Simulation summary

CAM-B3LYP run on SSe₃Zn₄ [#7] (remark: doubtful: it includes the strain energy of another functional's geometry) finished: energy relative to the Pmn21 order = 1.778 meV/atom
DFT (PBEsol) run on NiGe4 [P3121], -1% biaxial strain in the (0001) plane finished: density of states within about 0.4 eV of the Fermi level = 0.384 states/eV per atom, energy relative to the unstrained cell = 2.027 meV/atom, mean in-plane stress, positive in tension = -1.807 GPa
rev-vdW-DF2 run on L10 AuCu [#123], uniaxial strain ∥ [110]: -0.8% finished: volume = 14.8 Å³ per atom; vs experiment: unstrained AuCu (P4/mmm): volume = 14.39 Å³/atom (diffraction)
DFT (PBEsol) run on Ta4Rh [I4/m], -1.5% biaxial strain in the (001) plane finished: volume = 16.6 Å³ per atom
DFT (PBEsol) run on Al₇Co₂Ni₃Pt₂ [#123], under biaxial strain of +2% in the (001) plane, other dimensions fixed finished: mean distance to the nearest neighbour = 2.526 Å, shortest distance from Co to its first shell of neighbours = 2.486 Å, longest distance from Co to its first shell of neighbours = 2.508 Å
HSE06 hybrid DFT run on NiCo2HfO6 [R3] finished: electron effective mass = 1.36 electron masses
DFT (PBEsol) run on PdHgCu3 [C2/c] finished: volume = 13.7 Å³ per atom
MACE-MPA-0 (machine-learned potential) run on CrAu2 [I4/mmm], +2.4% uniaxial strain along [001] finished: volume = 17.3 Å³ per atom
r2SCAN meta-GGA run on Hg₃Se₂Te₂Zn [#25] finished: lattice constant a = 4.401 Å, lattice constant b = 8.887 Å, lattice constant c = 6.255 Å, density = 7.332 g/cm³, mean distance to the nearest neighbour = 2.640 Å
HSE06 hybrid DFT run on Cs₂SiF₆ (cesium fluorosilicate) [#225], ε_biax = +2% in the (111) plane finished: computed band gap = 8.97 eV
TPSS run on CCuNO [#63] (remark: doubtful: it includes the strain energy of another functional's geometry) finished: formation energy = 0.41 eV per atom
PBEsol+DMFT run on Fe₃Ni [#10], uniaxial strain ∥ [100]: +2% finished: computed band gap = 0.00 eV
LDA (VWN) run on AuMnPd₂ [#225] finished: magnetic moment = 1.13 μB per atom
r2SCAN+SOC run on Mo₅Ru₄W [#123] finished: volume = 15.0 Å³ per atom
r2SCAN meta-GGA run on Al₆AsBi₂Ti₁₅ [#69] finished: density = 5.634 g/cm³, mean distance to the nearest neighbour = 2.782 Å, lattice constant a = 5.710 Å, lattice constant b = 16.55 Å, lattice constant c = 17.13 Å, mean distance from the Al site to its 12 nearest neighbours = 2.831 Å
r2SCAN+D3(BJ) run on InGaS3 [Cmc21], +0.5% uniaxial strain along [001] finished: hole mass (harmonic mean over directions) = 0.804 m_e, energy relative to the unstrained cell = 0.193 meV/atom, uniaxial stress, positive in tension = 0.610 GPa